Calculated properties

With HSE06, we obtain for hexagonal Zr4AsO2S (space group P-6m2) a calculated energy band gap of 0.00 eV.
With vdW-DF-cx, we obtain for hexagonal SrCu3Ag2 (space group P6/mmm) a formation energy per atom of -0.06 eV atom⁻¹.
With r²SCAN, we obtain for monoclinic Zr2CrMn2Fe (space group C2/m) (remark: doubtful) an atomic volume of 15.9 Å³/atom.
With r²SCAN, we obtain for orthorhombic Cs2PdH3Cl (space group Amm2) a calculated smallest valence-to-conduction band gap at the same k-point of 2.704 eV.
With PBEsol, we obtain for orthorhombic TaAgAl (space group Imma) a near-Fermi-level density of states (DOS, window half-width ≈ 0.2 eV) of 0.499 states/eV per atom.
With r²SCAN, we obtain for hexagonal YAuP (space group P-6m2) a formation energy per atom of -1.06 eV atom⁻¹.
With PET-MAD-S 1.6 (machine-learned potential), we obtain for trigonal Ga2AlP2Sb (space group P3m1) a lowest optical-branch frequency at the BZ center (negative for an imaginary mode) of 56.35 cm^-1, an average κL at 300 K of 21.74 W m-1 K-1, a lattice thermal conductivity perpendicular to the c axis at 300 K of 25.55 W m-1 K-1, a c-axis lattice thermal conductivity at 300 K of 14.12 W m-1 K-1 and an isotropic average of the lattice thermal conductivity tensor at 300 K in the absence of isotopic disorder of 22.18 W m-1 K-1.
Calculations on tetragonal YMoSi (space group P4/nmm) with HSE06 yield a net magnetization of 0.15 Bohr magnetons per atom.
Calculations on monoclinic Rh3PtGa2 (space group P2/m) (+3% biaxial strain in the (001) plane, other dimensions held) with r²SCAN yield a lowest optical-branch frequency at the BZ center (negative for an imaginary mode) of 53.85 cm^-1.
With rVV10, we obtain for V3GaC2 (space group P63/mmc) an atomic volume of 11.2 Å³/atom.
Calculations on Ti2Nb2SeS (space group Imma) with HSE06+D3(BJ) yield a near-Fermi-level density of states (DOS, window half-width ≈ 0.4 eV) of 0.431 states/eV per atom and an ω_max(Γ) of the simulation cell of 357.4 cm^-1.
With LDA, we obtain for rhombohedral BaHfBi2 (space group R-3m) a near-Fermi-level density of states (DOS, window half-width ≈ 0.2 eV) of 0.244 states/eV per atom and an average electron speed at the Fermi level of 6.081 10⁵ m/s.
With PBEsol, we obtain for monoclinic K2ScSbTe3S (space group Pm) (+2.4% uniaxial strain along [001]) a lowest optical-branch frequency at the BZ center (negative for an imaginary mode) of 46.75 cm^-1, a direction-averaged optical dielectric constant of 9.613 and a directionally averaged long-wavelength refractive index of 3.100.
Calculations on tetragonal MgCuGa (space group I4mm) with SCAN yield a near-Fermi-level density of states (DOS, window half-width ≈ 0.2 eV) of 0.282 states/eV per atom and an average electron speed at the Fermi level of 10.63 10⁵ m/s.
With TM, we obtain for monoclinic AgAlGeSe2S2 (space group C2) (remark: doubtful) a directionally averaged hole effective mass (harmonic mean) of 1.149 m0.
Calculations on orthorhombic ordered Si0.5Ge0.5 (space group Amm2) (+4.5% shear strain between [100] and [001]) with r²SCAN yield a ΔE vs. the undeformed cell of 10.17 meV/atom and a τ of 3.389 GPa.
With HSE12, we obtain for trigonal Ta6CN2 (space group P312) a calculated energy band gap of 0.00 eV.
With HSE06, we obtain for hexagonal ZnMoN2 (space group P63/mmc) a lattice parameter a of 2.889 Å, a c lattice constant of 10.69 Å, a density ρ of 8.137 g/cm^3, an avg. NN distance rNN of 2.118 Å, a shortest Zn–neighbor distance in the first coordination shell of 2.177 Å and a longest Zn–X distance (X = first-shell neighbor) of 2.177 Å.
Calculations on CdMnSn (space group P4/nmm) with LDA (remark: not the ground state) yield a net magnetization of 0.00 Bohr magnetons per atom.
With r²SCAN, we obtain for trigonal ordered Ta0.5Nb0.5S1.75Se0.25 (space group P3m1) (remark: doubtful: it includes the strain energy of another functional's geometry) a formation energy per atom of -1.16 eV atom⁻¹.
With AK13, we obtain for orthorhombic KNa2P (space group Pmmn) (+1.5% biaxial strain in the (001) plane, other dimensions held) a calculated energy band gap of 3.12 eV.
Calculations on cubic TaCo3S4 (space group P-43m) with SCAN (remark: not the ground state) yield a near-Fermi-level density of states (DOS, window half-width ≈ 0.2 eV) of 0.343 states/eV per atom, a spin polarization near EF of -100 % and a maximum local spin moment of 2.005 μ_B.
With HSE06, we obtain for hexagonal MgScAu2 (space group P63/mmc) (remark: doubtful: it includes the strain energy of another functional's geometry) a formation energy per atom of -0.72 eV atom⁻¹.
With optB88-vdW, we obtain for orthorhombic VFeRhPt (space group Pmmm) (+1% uniaxial strain along [001]) (remark: doubtful) a near-Fermi-level density of states (DOS, window half-width ≈ 0.2 eV) of 0.564 states/eV per atom, an average electron speed at the Fermi level of 3.577 10⁵ m/s, a spin polarization near EF of -70.03 % and a maximum local spin moment of 2.702 μ_B.
Calculations on triclinic Rb2InBiBr5Cl (space group P1) with HSE06 yield a formation energy per atom of -1.33 eV atom⁻¹.
Calculations on ScAlO3 (space group P21/m) (-1.5% biaxial strain in the (100) plane) with r²SCAN yield an atomic volume of 11.7 Å³/atom. In the lab, unstrained ScAlO3 (Pnma) shows a volume of 9.30 Å³/atom (283 K, diffraction).
With PBEsol, we obtain for Ni2Ga2Al (space group P-3m1) a near-Fermi-level density of states (DOS, window half-width ≈ 0.2 eV) of 0.267 states/eV per atom.
With PBEsol, we obtain for monoclinic ordered LaZn1.5Hg1.5Si (space group C2) an incompressibility of 85 GPa.
With r²SCAN, we obtain for orthorhombic Ta2IrCo5 (space group Amm2) an electrical resistivity at 300 K of 14.0 μΩ-cm.
Calculations on orthorhombic Mn2RhB2 (space group Cmmm) (+4.5% shear strain between [010] and [001]) with r²SCAN (remark: without LO-TO splitting) yield a highest Γ-point phonon frequency of 788 cm^-1.
With PBEsol, we obtain for monoclinic K4PdPtS4 (space group Cm) an arithmetic mean of the Voigt and Reuss shear moduli of 15.13 GPa, a VRH-averaged elastic modulus E of 39.95 GPa, an ω_max(Γ) of the simulation cell of 352.2 cm^-1, an energy of mixing ΔE_mix (reference states: K2PtS2 and K2PdS2, both in space group Cmc21) of 0.024 meV/atom, a polycrystalline Poisson's ratio ν (Hill average) of 0.320 and a longitudinal sound velocity vl (polycrystalline) of 3.782 km s⁻¹.
With HSE06, we obtain for orthorhombic CaScCuTe3 (space group Cmcm) a calculated smallest valence-to-conduction band gap at the same k-point of 1.183 eV.